1. CuC2N3 [Cmcm]: rVV10 ΔH_f 0.24 eV/atom
2. Co2Mg3 [#164]: WC mean density of states in a window of roughly ±0.2 eV centred on E_F 1.271 states/eV per atom, DOS spin polarization near E_F -62.11 %, largest atomic spin magnetic moment 1.092 Bohr magnetons
3. La4Co4AlGa [#5]: HSEsol mean density of states in a window of roughly ±0.2 eV centred on E_F 0.448 states/eV per atom
4. bcc strontium, biaxial ε_∥ = +1.5%, (111) plane: r2SCAN mean density of states in a window of roughly ±0.2 eV centred on E_F 1.595 states/eV per atom, average Fermi velocity 2.973 10⁵ m/s, strain energy 1.997 meV/atom, mean in-plane stress (negative in compression) 0.385 GPa
5. MgZn3SeTe3 [#160]: GW (G0W0 from r2SCAN) theoretical band-gap energy 2.69 eV
6. digallium pentatelluride [#87], uniaxial [100] strain of +3%, laterally clamped: PBEsol strain energy 3.555 meV/atom, uniaxial tensile stress (negative in compression) 1.271 GPa
7. Ge5SSe2Te2 [#166], under 2 GPa pressure: PBEsol volume 21.9 Å^3/atom
8. InAl2 [#164], biaxial ε_∥ = -3%, (0001) plane: PBEsol mean density of states in a window of roughly ±0.2 eV centred on E_F 0.403 states/eV per atom, average Fermi velocity 13.07 10⁵ m/s, strain energy 16.84 meV/atom, mean in-plane stress (negative in compression) -4.011 GPa
9. Al2TeSe [#187]: r2SCAN+D3(BJ) density 3.863 g/cm3, mean nearest-neighbour distance 2.543 angstrom, a-axis lattice constant 3.914 angstrom, c lattice constant 16.89 angstrom, ⟨d_NN⟩ (Al site, 4-fold coordination) 2.560 angstrom
10. chromium diantimonide [#34], +2% uniaxial strain parallel to [100]: r2SCAN+rVV10 mean density of states in a window of roughly ±0.4 eV centred on E_F 0.289 states/eV per atom, largest atomic spin magnetic moment 3.010 Bohr magnetons; vs lab value: unstrained CrSb2 (marcasite/loellingite type, Pnnm): ordered moment = 1.94 μB (for Cr, 4 K, neutron diffraction)
11. C2H6N10O2 [P-1], -1% biaxial strain in the (001) plane: HSE06+D3 a-axis lattice constant 4.665 angstrom, b 5.963 angstrom, c lattice constant 6.806 angstrom, density 1.889 g/cm3, mean nearest-neighbour distance 1.208 angstrom, min. O–1NN distance 1.303 angstrom; vs lab value: C2H6N10O2 (P-1): a = 4.751, b = 5.91, c = 6.702 Å (single crystal, 298 K, single-crystal X-ray diffraction, on the paper's own axes)
12. uranium monoarsenide [#225]: r2SCAN mean density of states in a window of roughly ±0.2 eV centred on E_F 1.584 states/eV per atom, average Fermi velocity 1.390 10⁵ m/s, DOS spin polarization near E_F 82.74 %, largest atomic spin magnetic moment 2.596 Bohr magnetons, E − E(Pm-3m) -186.8 meV/atom; vs lab value: ordered moment = 2.25 μB (for U)
13. CuAlSSe [#5]: M05 theoretical band-gap energy 3.76 eV
14. CsRbMgI4 [#63]: r2SCAN+rVV10 electron band mass 0.46 m₀
15. SrZrF6 [Fm-3m], on the lattice of SrTiF6: LDA (remark: doubtful) hole conductivity effective mass (directional harmonic mean) 5.046 m₀
16. Li2SiSe2S [#36]: r2SCAN theoretical band-gap energy 2.78 eV
17. HfAl2F8 [#12], biaxial ε_∥ = +2%, (010) plane: PBEsol hole conductivity effective mass (directional harmonic mean) 1.825 m₀, strain energy 4.346 meV/atom, mean in-plane stress (negative in compression) 2.862 GPa
18. Mg2Pt9Au [#123]: r2SCAN+SOC volume 15.3 Å^3/atom
19. Fe2NiSi [P4/mmm]: LDA theoretical band-gap energy 0.00 eV
20. Ga3BN3Sb [#8], under 9 GPa pressure: PBEsol mean density of states in a window of roughly ±0.2 eV centred on E_F 0.260 states/eV per atom
21. Pb2ZnSnTe4 [#160]: PET-OMAD-S (machine-learned potential) isotropic shear modulus μ (Hill approximation) 11.42 GPa, E_VRH 31.55 GPa, elastic stiffness coefficient c11 51.56 GPa, elastic stiffness coefficient c12 40.51 GPa, elastic stiffness coefficient c13 37.18 GPa, elastic stiffness coefficient c33 67.94 GPa
22. CoFCl [#11], spin spiral with a rotation angle of 90°: rev-vdW-DF2 (remark: doubtful: the gap is so narrow that the bands may be crossed or inverted) theoretical band-gap energy 0.02 eV
23. Y3Fe2B2N3 [I4/mmm], spins alternating (101) planes: optB86b-vdW (remark: doubtful: it includes the strain energy of another functional's geometry) relative energy vs. the run started from ferromagnetic order 117.7 meV per Fe atom
24. La2Au3Al4Ge [#115], -1% uniaxial strain parallel to [100]: PBEsol volume 20.2 Å^3/atom
25. Ba3GeTe4 [#123]: rSCAN volume 40.5 Å^3/atom
26. Ag2AlGaO4 [#10]: TASK electron band mass 0.47 m₀
27. YCo2Si2 [#139]: HSE12s mean density of states in a window of roughly ±0.2 eV centred on E_F 0.208 states/eV per atom
28. C16H11N3 [P-1], at 4 GPa: r2SCAN (remark: doubtful) electron band mass 3.78 m₀
29. ScAg2GaS4 [#5], C2 ordered phase: r2SCAN ΔH_f -0.96 eV/atom
30. Bi2VAsO8 [#82]: r2SCAN volume 12.7 Å^3/atom
31. radium oxide [#194]: HSE06+BSE optical reflectivity at a wavelength of 589 nm 15.00 %, RI at 589 nm 2.264
32. Fe [Fm-3m]: MACE-MPA-0 (machine-learned potential) volume 10.3 Å^3/atom; vs lab value: volume = 11.58 Å³/atom (diffraction)